| crystal | space group | system | measured | method | remark | result |
|---|---|---|---|---|---|---|
| tetragonal Na2NiCl4 | No. 141 | spins ferromagnetic | - | DFT-PBE | doubtful | density of states within about 0.4 eV of the Fermi energy 0.504 states/eV per atom; spin polarization near the Fermi level -99.81 % |
| trigonal ordered GaTe0.25Se0.75 | No. 156 | - | - | rVV10 | - | C44 7.86 GPa |
| rutile NbO2 | - | - | - | vdW-DF-cx | - | density of states within about 0.2 eV of the Fermi energy 0.504 states/eV per atom |
| Ta | Im-3m | - | volume = 18.06 Å³/atom (diffraction) | DFT-PBE | - | volume 18.3 Å^3/atom |
| tetragonal ordered Cs0.6Rb0.4Cl | No. 123 | - | - | DFT-PBE | - | volume 35.1 Å^3/atom |
| cubic GeTe | No. 216 | - | - | DFT (LDA) | - | ΔE relative to the B1 phase 364.4 meV/atom |
| fcc Sb | - | - | - | DFT-PBEsol | - | density of states within about 0.2 eV of the Fermi energy 0.690 states/eV per atom; mean carrier speed at the Fermi energy 14.01 10⁵ m/s |
| rhombohedral TaWMoN3 | No. 146 | - | - | DFT-PBEsol | doubtful: the average over energy may be far from the value at the Fermi level itself, and can even change the other way | density of states within about 0.2 eV of the Fermi energy 0.471 states/eV per atom |
| trigonal Ge2Sc2Te5 | No. 164 | on the lattice of Ge2Ga2Te5 | - | rev-vdW-DF2 | - | calculated minimum vertical band gap 0.614 eV |
| trigonal YScAlN3 | No. 156 | - | - | DFT-PBEsol | doubtful: the gap is so narrow that the bands may be inverted | effective mass of electrons 0.27 m_0 |
| monoclinic PtCo3V2Si2 | No. 6 | - | - | DFT (LDA) | - | density of states within about 0.2 eV of the Fermi energy 0.666 states/eV per atom |
| rhombohedral BiAlO3 | No. 160 | at 2.5 GPa | - | PBE0@PBE | - | calculated minimum vertical band gap 4.672 eV |